compound & symmetry & system & theory & remark & result & measured \\
\hline
In3As2Sb & Cmc21 & - & PET-OMAD-S (machine-learned potential) & - & formation energy -0.14 eV/atom & - \\
ErCsS$_{2}$ & R$\bar{3}$m, #166 & ε$_{biax}$ = +2.4% in the (0001) plane & HSE06 & doubtful: the run may have ended in a false, metastable or unconverged electronic or spin state & calculated band gap 0.80 eV & - \\
TaCaBa$_{2}$S$_{6}$ & C2/m, #12 & - & r2SCAN+D3(BJ)-ATM & - & density of states within about 0.2 eV of the Fermi level 0.791 states/eV per atom & - \\
Mg2FeH6 & Fm-3m & - & PET-OMAD-S (machine-learned potential) & without LO-TO splitting & highest zone-center phonon 1954 cm-1 & highest zone-centre phonon = 1873 cm⁻¹ (Raman and inelastic neutron scattering) \\
TaSi$_{4}$C$_{5}$ & P3m1, #156 & - & HSE06 & - & lowest optical phonon at the zone centre (negative if imaginary) 65.32 cm⁻¹ & - \\
MgSO$_{4}$ & I4$_{1}$/amd, #141 & - & PET-OMAD-S (machine-learned potential) & - & shear modulus (Hill average) 49.21 GPa; Young's modulus (Hill average) 125.7 GPa; elastic constant C11 142.5 GPa; elastic constant C12 29.54 GPa; elastic constant C13 80.19 GPa; elastic constant C33 259.4 GPa & - \\
Lu$_{2}$MgC$_{2}$ & P$\bar{3}$m1, #164 & - & revTPSS & - & density of states within about 0.2 eV of the Fermi level 0.048 states/eV per atom & - \\
Zn2SnSiO6 & R3 & - & r2SCAN+rVV10 & - & formation energy -2.08 eV/atom & - \\
InPt$_{2}$Sc & I$\bar{4}$m2, #119 & - & MACE-MPA-0 (machine-learned potential) & - & shear modulus (Hill average) 37.21 GPa; Young's modulus (Hill average) 102.4 GPa; elastic constant C11 179.5 GPa; elastic constant C12 143.2 GPa; elastic constant C13 100.7 GPa; elastic constant C33 189.7 GPa & - \\
ZnCuRhSc & F$\bar{4}$3m, #216 & - & PBEsol & - & volume 14.5 Å³/atom & - \\
In$_{2}$Ca$_{3}$Ge & Cmmm, #65 & - & HSE06 & - & calculated band gap 0.00 eV & - \\
PbSe$_{2}$ & Pnnm, #58 & - & r²SCAN & - & formation energy -0.37 eV/atom & - \\
Heusler-type Mn$_{3}$Si & - & -2.4% axial strain in the [001] direction & AM05 & - & density of states within about 0.2 eV of the Fermi level 1.105 states/eV per atom; mean Fermi velocity 1.731 10⁵ m/s; spin polarisation near the Fermi level 62.17 %; largest spin moment on one atom 1.982 μB; energy relative to the unstrained cell 4.019 meV/atom; uniaxial stress, positive in tension -4.714 GPa & unstrained Mn3Si (D0_3, Fm-3m): ordered moment = 0.19 μB (for Mn, 4.2 K, B/D sites) \\
CaCuO2 & P4/mmm & -1% uniaxial strain along [100] & PBEsol+D3(BJ) & - & density of states within about 0.2 eV of the Fermi level 0.175 states/eV per atom; mean Fermi velocity 6.715 10⁵ m/s & - \\
ZrTeSeCl$_{2}$ & Cm, #8 & - & LDA & doubtful: it includes the strain energy of another functional's geometry & formation energy -1.37 eV/atom & - \\
YSi$_{2}$ & C2/m, #12 & - & r²SCAN & - & density of states within about 0.2 eV of the Fermi level 0.346 states/eV per atom; Drude plasma energy (mean over directions) 4.389 eV; resistivity times mean free path, ρλ (mean over directions) 18.30 10⁻¹⁶ Ω m² & - \\